{"formula": "In₃GaTe₂Se₂(100)", "sg": "C2, No. 5", "case": "4.1 Å thick layer", "xc": "DFT-PBEsol", "remark": "doubtful: the cells may differ in a second way, such as a distortion that only some of them made, so their differences needn't come from the stated change", "E_vac − E_VBM [eV]": 5.25}
{"formula": "CSi7", "sg": "Amm2", "case": "neutral C vacancy, 32-atom cell, Si-rich", "xc": "PET-OMat-S (machine-learned potential)", "E_f [eV]": 2.76}
{"formula": "NaLiH4N2", "sg": "Fdd2", "xc": "PET-OMAD-S (machine-learned potential)", "compression modulus [GPa]": 21}
{"formula": "SnS₂(001)", "sg": "Fd3̄m, No. 227", "case": "5.2 Å thick layer", "xc": "DFT-r2SCAN", "mean nearest-neighbour distance [angstrom]": 2.474, "film thickness (nucleus to nucleus) [angstrom]": 2.963, "shortest interatomic distance [angstrom]": 2.458}
{"formula": "RuGe(110)", "sg": "Pm3̄m, No. 221", "case": "17.2 Å thick layer", "xc": "DFT-PBEsol", "electron work function [eV]": 4.89}
{"formula": "PdHg2Al", "sg": "Pm", "xc": "DFT-r2SCAN", "density of electronic states g(E) within roughly 0.4 eV on either side of the Fermi level [states/eV per atom]": 0.324}
{"formula": "CrTaO₄", "sg": "Cmmm, No. 65", "case": "Nb_Ta center, 1 of 4 replaced", "xc": "DFT-PBE", "lattice parameter a [angstrom]": 6.520, "unit-cell parameter b [angstrom]": 6.638, "c lattice constant [angstrom]": 3.067, "⟨d⟩ from the doped site to its 6 NNs [angstrom]": 2.006, "ΔV/V (per-atom volumes) [%]": -0.273}
{"formula": "NaH(001)", "sg": "Fm3̄m, No. 225", "case": "16.8 Å thick layer", "xc": "DFT-PBE", "remark": "doubtful: it includes the strain energy of another functional's geometry", "surface energy σ [J/m²]": 0.19}
{"formula": "GaAl₂N₃", "sg": "P3̄m1, No. 164", "case": "Al_N⁰ center (next to 6 Al), relative to the pure elements, supercell of 24 atoms", "xc": "MS2", "remark": "doubtful: it includes the strain energy of another functional's geometry", "E_f [eV]": 14.94}
{"formula": "IrWO₅(110)", "sg": "Amm2, No. 38", "case": "5.5 Å thick layer", "xc": "DFT-r2SCAN", "density of electronic states g(E) within roughly 0.2 eV on either side of the Fermi level [states/eV per atom]": 0.548}
{"formula": "Ga2AlAs3", "sg": "P3m1", "case": "(11-20) surface, 8.0 Å film", "xc": "HSE06@PBE", "E_vac − E_VBM [eV]": 5.50}
{"formula": "Ni", "sg": "Fm-3m", "case": "(110) surface, 3.7 Å film", "expt.": "Ni (Fm-3m): mean surface energy 2.385 J/m² (high temperature, printed temperature unit doubtful)", "xc": "MEAM (force field)", "surface energy σ [J/m²]": 1.96}
{"formula": "ZnSe", "expt.": "volume 22.55 Å³/atom (diffraction)", "xc": "PBE+D3", "atomic volume [Å³/atom]": 23.4}
{"formula": "TlAlF₄", "sg": "I4/mcm, No. 140", "case": "S_F center (1-fold site), 1 of 16 replaced", "xc": "DFT-PBEsol", "remark": "doubtful", "c lattice constant [angstrom]": 13.29, "mean dopant–nearest-neighbour distance [angstrom]": 2.352}
{"formula": "rock-salt RbI", "sg": "Fm-3m", "case": "Te substituting for I, 1 in 16", "xc": "DFT (LDA)", "net μ_spin per cell [μ_B]": 1, "largest on-site spin moment [μ_B]": 0.912}
{"formula": "YInN₂(001)", "sg": "I4₁/amd, No. 141", "case": "4.6 Å thick layer", "xc": "LAK", "CBM depth below vacuum [eV]": 3.69}
{"formula": "BaSrZrTiO₆", "sg": "F4̄3m, No. 216", "xc": "DFT-r2SCAN", "electron effective mass m* [mₑ]": 0.67}
{"formula": "Ga₂NP", "sg": "P3m1, No. 156", "case": "Te_P center, 1 of 9 replaced", "xc": "DFT-PBEsol", "substitution energy E_sub [eV]": 1.50}
{"formula": "Ca3AsCl3", "sg": "Pm-3m", "case": "S substituting for Cl, 1 in 12", "xc": "DFT-r2SCAN", "substitution energy E_sub [eV]": 2.26}
{"formula": "MgTa2O6", "sg": "P42/mnm", "case": "(001) surface, 9.2 Å film", "xc": "DFT-PBE", "CBM depth below vacuum [eV]": 4.80}
{"formula": "WMo3S8", "sg": "Pmm2", "case": "Sb substituting for Mo (site 3 of 3), 1 in 6", "xc": "PBE+D3(BJ)", "substitution energy E_sub [eV]": 5.59}
{"formula": "HfGe₂SiO₈", "sg": "Pmmm, No. 47", "xc": "DFT-PBE", "lattice parameter a [angstrom]": 2.939, "unit-cell parameter b [angstrom]": 6.367, "c lattice constant [angstrom]": 6.500}
{"formula": "AlSc₄N₅", "sg": "I4/m, No. 87", "xc": "DFT-PBEsol", "lattice parameter a [angstrom]": 6.938, "c lattice constant [angstrom]": 4.423, "density [g/cm³]": 4.318, "mean nearest-neighbour distance [angstrom]": 2.154, "shortest interatomic distance [angstrom]": 2.127}
{"formula": "fluorite-type LuH₂(110)", "case": "3.5 Å thick layer", "xc": "DFT-PBE", "electron work function [eV]": 2.43}
{"formula": "GeHfSn₂Si₂N₈", "sg": "Pm, No. 6", "xc": "DFT-PBE", "harmonic average of the effective mass of holes over crystal directions [mₑ]": 1.575, "enthalpy of mixing ΔH_mix from the Pm end members GeSn₃Si₂N₈ and GeHf₃Si₂N₈ [meV per atom]": -10.08}
{"formula": "pyrolusite (MnO₂)", "case": "vanadium at the Mn position, 1 of 8 replaced", "xc": "DFT-PBEsol", "substitution energy E_sub [eV]": -2.32}
{"formula": "ZrTiO₄", "sg": "C2, No. 5", "xc": "SevenNet-l3i5+D3(BJ) (machine-learned potential)", "atomic volume [Å³/atom]": 13.2}
{"formula": "TaFeP(001)", "sg": "Pnma, No. 62", "case": "13.7 Å thick layer", "xc": "DFT-PBEsol", "remark": "doubtful", "mean nearest-neighbour distance [angstrom]": 2.340, "film thickness (nucleus to nucleus) [angstrom]": 12.52, "shortest interatomic distance [angstrom]": 2.205}
{"formula": "SrBiS₂F", "case": "two-dimensional (2D) nanosheet", "xc": "WC", "E_vac − E_VBM [eV]": 5.13}
{"formula": "Sn₂Si₄C₅Ge", "sg": "Pm, No. 6", "case": "Al_Sn center (4-fold site), 1 of 4 replaced", "xc": "DFT (LDA)", "remark": "doubtful: it includes the strain energy of another functional's geometry", "substitution energy E_sub [eV]": -1.37}
{"formula": "Te-I", "case": "Se_Te center, 1 of 27 replaced", "xc": "DFT-PBEsol", "remark": "doubtful", "substitution energy E_sub [eV]": 0.02}
{"formula": "K₄PCl", "sg": "R3̄m, No. 166", "case": "S_P center, 1 of 4 replaced", "xc": "DFT-r2SCAN", "substitution energy E_sub [eV]": -2.24}